Formula & Space group & Case & Theory & Remark & Result & observed \\
\hline
Ruddlesden-Popper Ba2ZrO4 & - & +2% uniaxial strain parallel to [001] & DFT (PBEsol) & - & cell volume per atom 16.8 Å³ per atom & unstrained Ba2ZrO4 (I4/mmm): volume 17.16 Å³/atom (diffraction) \\
Ti3ZrO & Pm-3m, cubic & - & r2SCAN meta-GGA & - & Poisson's ratio from the Hill-averaged bulk and shear moduli 0.286; polycrystalline longitudinal elastic wave velocity v_l 6.661 km s⁻¹; transverse wave speed c_T in a polycrystalline solid 3.645 km s⁻¹; Debye temperature derived from elastic moduli 487.5 K & - \\
In5Br4I & C2/m, monoclinic & shear strain of +3.6% between the [001] and [010] directions & DFT (PBEsol) & doubtful & average electron effective mass 0.22 m_e & - \\
TiSOCl6 & P-1 & at 1 GPa & HSE06+D3(BJ) & - & calculated energy gap 3.59 eV & - \\
AuPd2NiSn2 & P3m1, trigonal & - & PET-OMat-S (machine-learned potential) & - & single-crystal elastic constant C44 11.31 GPa; Poisson's ratio from the Hill-averaged bulk and shear moduli 0.424; polycrystalline longitudinal elastic wave velocity v_l 3.613 km s⁻¹; transverse wave speed c_T in a polycrystalline solid 1.312 km s⁻¹; Debye temperature derived from elastic moduli 172.4 K & - \\
TiMnO4 & P21/c & - & r2SCAN meta-GGA & doubtful & calculated direct band gap 1.099 eV & - \\
RbCuMnTe2 & I-4m2, tetragonal & -2.4% uniaxial strain parallel to [001] & PBEsol+DMFT & - & largest lasting magnetic moment of any d shell in the paramagnetic regime 4.763 μ_B; maximum instantaneous local moment of a d shell 4.788 μ_B & - \\
Pd2Co3Ni2 & R3m, rhombohedral & -2% (11-20) biaxial strain & DFT (PBEsol) & - & magnetization M 1.03 μ_B/atom & - \\